{"formula": "Li3Bi", "sg": "Cmcm", "xc": "HSE06", "calculated Eg [eV]": 0.79, "experimental value": "Li3Bi (Fm-3m): band gap 0.7 eV (thermal gap)"}
{"formula": "RuZn2Si", "sg": "P63/mmc", "xc": "HSE06", "calculated Eg [eV]": 0.00}
{"formula": "CdHg2Te3 (100)", "sg": "I-4m2", "case": "film 9.2 angstroms in thickness", "xc": "r2SCAN", "calculated Eg [eV]": 1.10}
{"formula": "GaAl2B2N5 (010)", "sg": "Imm2", "case": "film 7.1 angstroms in thickness", "xc": "HSE06", "calculated Eg [eV]": 2.79}
{"formula": "Sc4ZrRu5", "sg": "P4/mmm", "xc": "HSE06", "calculated Eg [eV]": 0.00}
{"formula": "Sc3Rh2Al", "sg": "P4/mmm", "xc": "PBEsol", "calculated Eg [eV]": 0.00}
{"formula": "La2GaTe (11-20)", "sg": "R-3m", "case": "film 6.5 angstroms in thickness", "xc": "r2SCAN+SOC", "calculated Eg [eV]": 0.00}
{"formula": "Ba3Fe2SnO9", "sg": "P-3m1", "xc": "HSE06", "calculated Eg [eV]": 0.00}
{"formula": "MoCoRhCu", "sg": "I-4m2", "xc": "r2SCAN+rVV10", "calculated Eg [eV]": 0.00}
{"formula": "Nb2SiC", "sg": "P63/mmc", "xc": "r2SCAN+rVV10", "calculated Eg [eV]": 0.00}
{"formula": "Fe3Co2Ni3 (110)", "sg": "P4mm", "case": "film 8.6 angstroms in thickness", "xc": "HSE06", "calculated Eg [eV]": 0.00}
{"formula": "HfTiSe4", "sg": "Pc", "xc": "MS0", "calculated Eg [eV]": 0.61}
{"formula": "GaAl2P3", "sg": "C2221", "xc": "HSE06", "calculated Eg [eV]": 2.29}
{"formula": "RbCrI3 (100)", "sg": "C2/m", "case": "film 13.6 angstroms in thickness", "xc": "HSE12", "remark": "doubtful: the cell's symmetry or starting geometry may have kept it from a lower structure", "calculated Eg [eV]": 1.90}
{"formula": "HfCoAl2", "sg": "Cmcm", "xc": "HISS", "calculated Eg [eV]": 0.00}
{"formula": "SrRhGa3 (100)", "sg": "I4mm", "case": "film 13.0 angstroms in thickness", "xc": "mBEEF", "calculated Eg [eV]": 0.00}
{"formula": "LaNiBN (100)", "sg": "P4/nmm", "case": "film 3.7 angstroms in thickness", "xc": "PBEsol", "calculated Eg [eV]": 0.00, "experimental value": "bulk LaNiBN (P4/nmm): band gap 0 eV (a metal, no gap)"}
{"formula": "Rb2HgGeSe4", "case": "(001)-oriented film, thickness t ≈ 14 Å (ordered-cell indices), Te substitution at the outermost Se sites", "xc": "HSE06", "remark": "doubtful: the cells may differ in a second way, such as a distortion that only some of them made, so their differences needn't come from the stated change", "calculated Eg [eV]": 1.36}
{"formula": "V2Rh3 (001)", "sg": "Immm", "case": "film 13.7 angstroms in thickness", "xc": "HSE06", "calculated Eg [eV]": 0.00}
{"formula": "half-Heusler HfPtPb", "xc": "r2SCAN", "calculated Eg [eV]": 0.87}
{"formula": "CoPd3 (100)", "sg": "I4/mmm", "case": "film 5.7 angstroms in thickness", "xc": "HSE06", "calculated Eg [eV]": 0.00}
{"formula": "AgSbSe (010)", "sg": "Pnma", "case": "film 6.4 angstroms in thickness", "xc": "HSE06", "calculated Eg [eV]": 1.38}
{"formula": "LaIrAs2", "sg": "R-3m", "xc": "HSE06", "calculated Eg [eV]": 0.00}
{"formula": "Cd5S2Se3 (100)", "sg": "I-4m2", "case": "film 4.2 angstroms in thickness", "xc": "PBEsol", "calculated Eg [eV]": 1.87}
{"formula": "CaO", "sg": "P63/mmc", "case": "(10-11) surface, 8.3 Å film", "xc": "PBEsol", "calculated Eg [eV]": 2.37, "experimental value": "bulk CaO (Fm-3m): band gap 7.0 eV"}
{"formula": "SrCaGe", "sg": "P-62m", "xc": "HSE06", "calculated Eg [eV]": 0.27}
{"formula": "Cu2Ni2Zn4SiGe", "sg": "P2/m", "xc": "HSEsol", "calculated Eg [eV]": 0.00}
{"formula": "Co2PtNiCu4", "sg": "P3m1", "case": "(11-20) surface, 3.8 Å film", "xc": "optB88-vdW", "calculated Eg [eV]": 0.00}
{"formula": "Cd2ZnS2Te", "sg": "Cm", "xc": "r2SCAN", "remark": "doubtful: so small a gap may close between the k-points", "calculated Eg [eV]": 0.05}
{"formula": "LaRhGa", "case": "(10-10) film, about 12 Å thick (on the ordered crystal's own axes)", "xc": "HSE12s", "calculated Eg [eV]": 0.00}
{"formula": "MgSb2F8", "sg": "C2/m", "case": "two-dimensional structure, 1 layer thick", "xc": "N12-SX", "calculated Eg [eV]": 6.45}
{"formula": "Bi3AsSe2 (010)", "sg": "C2/c", "case": "film 6.9 angstroms in thickness", "xc": "HSE06", "calculated Eg [eV]": 0.00}